DFT results

With r2SCAN+rVV10, we obtain for BaBe2S3 (Cmcm) a calculated smallest valence-to-conduction band separation at the same k-point of 3.36 eV.
Calculations on Ge with 42% Si, doped with 10^19.9 cm⁻³ Ga, grown at 900 °C with VASP (PBEsol with hybrid band edges) yield a log10 of the free hole concentration p in cm⁻³ of 19.90, a solid solubility as log10(atoms/cm³) of 20.33 and a thermodynamic supersaturation of -0.231 eV.
With HSE06+D3, we obtain for KLiBi2O6 (P-31m, trigonal) a volume per atom of 15.9 Å³ per atom.
With r2SCAN meta-GGA, we obtain for Pd2PtSn3 (Cmcm, orthorhombic) a calculated band gap of 0.00 eV.
With DFT (PBE), we obtain for LiPt3(211) (Pm-3m, cubic) a surface energy per unit area of 1.63 J/m^2.
Calculations on Cs2BeGeO4 (F-43m, cubic) with r2SCAN meta-GGA yield a formation enthalpy of -2.09 eV per atom.
Calculations on LaTbNi2Si4 (Amm2, orthorhombic) with r2SCAN meta-GGA (remark: 4f moments left out) yield a net magnetization of 0.00 μB per atom.
Calculations on CsRh2Ge2 (I4/mmm, tetragonal) with r2SCAN meta-GGA yield a density ρ of 6.37 g cm⁻³, a formation energy with respect to competing phases of 24 meV per atom, a cohesive energy per atom of 4.33 eV per atom and a N(EF) of 0.50 per eV per atom.
Calculations on BaTaN2 (P4/nmm, tetragonal) with DFT (PBE) yield a calculated band gap of 0.00 eV.
Calculations on Si: silicon with 5 H added, structure a04b64 with our DFT code (PBEsol) yield an energy relative to the initial configuration of 0.21 eV.
Calculations on Li2ThSn (Fm-3m, cubic) with DFT (PBE) yield a formation enthalpy of -0.22 eV per atom.
Calculations on the (11-22) surface of Tb3CuSnS7 (P63) with r2SCAN meta-GGA (remark: may be polar) yield a surface energy per unit area of 0.79 J/m^2.
Calculations on WSe2, doped with 10^19.5 cm⁻³ Nb, grown at 1000 °C with anion share 0.3 and 10^−3.5 bar of hydrogen, annealed at 425 °C with HSE06 defect energies with mass action (remark: an upper limit) yield a log₁₀ of the concentration of compensating charges in cm⁻³ of 12.
With HSE (32% exact exchange), we obtain for the sulfur defect in Al40Ga8N48 a ΔE_mix (unstrained binary reference) of 6 meV per cation.
Calculations on AcIrGe (P4/nmm, tetragonal) with r2SCAN+rVV10 yield a net magnetization of 0.00 μB per atom.
With r2SCAN+rVV10, we obtain for BiCdO2Cl (P21/m) an ionisation energy of a hydrogen-like donor of 70.05 meV, a hydrogenic donor radius of 7.6 Å and an effective static dielectric constant seen by a point charge of 14.0.
Calculations on Ba(BrO3)Br (Cmc21, orthorhombic) with r2SCAN meta-GGA yield a formation enthalpy of -1.14 eV per atom.
With r2SCAN meta-GGA, we obtain for PbSi2O6 (P-31m, trigonal) a formation enthalpy of -2.27 eV per atom.
Calculations on strontium pyrophosphate (C2/c, monoclinic) with r2SCAN+rVV10 yield a volume per atom of 12.9 Å³ per atom. Experimentally, Sr2P2O7 (Pna21) has a volume of 14.42 Å³/atom (diffraction).
Calculations on GaInAs2 strained by +0% and capped with AlInP2, cation layer first with VASP (PBE) (remark: positive if it keeps its carrier in the second material) yield a valence band offset of 0.416 eV and a ΔEc of 1.05 eV.
Calculations on zinc aluminum selenide (I-4, tetragonal) with r2SCAN+rVV10 yield a volume per atom of 23.8 Å³ per atom. Measurements on ZnAl2Se4 (I-4) find a volume of 23.58 Å³/atom (diffraction).
With our DFT code (rVV10), we obtain for ZIF-type Be MOF with linker position 2 occupied by Cl and both 4 and 5 by F a DC dielectric constant of 2.27, a density ρ of 1.46 g cm⁻³ and a largest cavity diameter of 8.76 Å.
With r2SCAN meta-GGA, we obtain for Hf4CS (R3m, rhombohedral) a net magnetization of 0.00 μB per atom.
With PET-MAD corrected by r2SCAN, by classical dynamics, we obtain for SrZnF4 (I41/a) (element: F, temperature: 800, vacancies: 0) (remark: an upper limit) a log₁₀ D*_F (800 K, perfect crystal, MD with DFT-corrected potential, value or upper limit) of -8.57 cm²/s and a log₁₀ σ_F (ionic, 800 K, perfect crystal, value or upper limit) of -3.10 log₁₀ of S/cm.